crystal; space group; case; method; remark; result; measured
Ti2CuAl; Amm2; -; vdW-DF3-opt2; -; formation energy per atom -0.20 eV/atom; -
Sr2IrH5; I4mm; -; PBEsol on HSE06 bands + SOC; doubtful; "300 K electron mobility averaged over x, y and z 30.46 cm² V⁻¹ s⁻¹; electron mobility in the ab plane at 300 K 27.28 cm² V⁻¹ s⁻¹; electron mobility μe in the c direction at 300 K 36.80 cm² V⁻¹ s⁻¹"; -
hafnium tantalum titanium nitride HfTa2TiN2; Pm, monoclinic; -; MS1; -; DOS within ~0.2 eV of EF 0.312 states/eV per atom; -
Sr-Ni-Cu compound Sr2NiCu; R3m, rhombohedral; -; hybrid DFT (HSE06); doubtful: it includes the strain energy of another functional's geometry; formation energy per atom -0.03 eV/atom; -
Zr-Al compound Zr2Al; P-62m, hexagonal; -; DFT (r2SCAN); -; mean atomic volume 21.1 Å³/atom; -
Mg-Y-Ni-Ga compound MgYNi2Ga2; C2/m, monoclinic; -; PET-OMat-S (machine-learned potential); -; mean atomic volume 16.8 Å³/atom; -
NbSi3C4; R3m, rhombohedral; -; DFT (r2SCAN); -; mean atomic volume 11.3 Å³/atom; -
Mg-Mn-Pt compound MgMnPt2; Pmmm, orthorhombic; -; DFT (r2SCAN); -; mean atomic volume 15.2 Å³/atom; -
lead oxide Pb2O3; P21/c, monoclinic; -; DFT (PBEsol); -; mean atomic volume 15.4 Å³/atom; volume 15.28 Å³/atom (diffraction)
LaZnPO; P4/nmm, tetragonal; -; AM05; -; mean atomic volume 17.6 Å³/atom; -
Ni-Sn compound Ni3Sn; P63/mmc, hexagonal; under biaxial strain of +1.6% in the (0001) plane, other dimensions fixed; DFT (r2SCAN); without LO-TO splitting; highest-frequency Γ mode without LO–TO splitting 259 cm⁻¹; -
Sn3Si5GeC3; Cm; -3% biaxial strain in the (001) plane; DFT (r2SCAN); -; "largest C–ligand distance in the first coordination shell 2.200 angstrom; (001) out-of-plane strain 1.090 %"; -
wurtzite InP; P63mc, hexagonal; -; PET-MAD-S 1.6 (machine-learned potential); -; mean atomic volume 25.7 Å³/atom; InP (F-43m): volume 25.27 Å³/atom (diffraction)
TiP-type MoC; -; -; hybrid DFT (HSE06); -; computed Eg 0.00 eV; MoC (NaCl type, Fm-3m): band gap 0 eV (a metal, no gap)
barium platinum tungsten oxide BaPtWO6; P312, trigonal; -; PET-OMAD-S (machine-learned potential); without LO-TO splitting; highest-frequency Γ mode without LO–TO splitting 737 cm⁻¹; -
Pb3GeS3Se; R3m, rhombohedral; using the Pb3SnS3Se cell parameters; DFT (r2SCAN); -; computed Eg 0.84 eV; -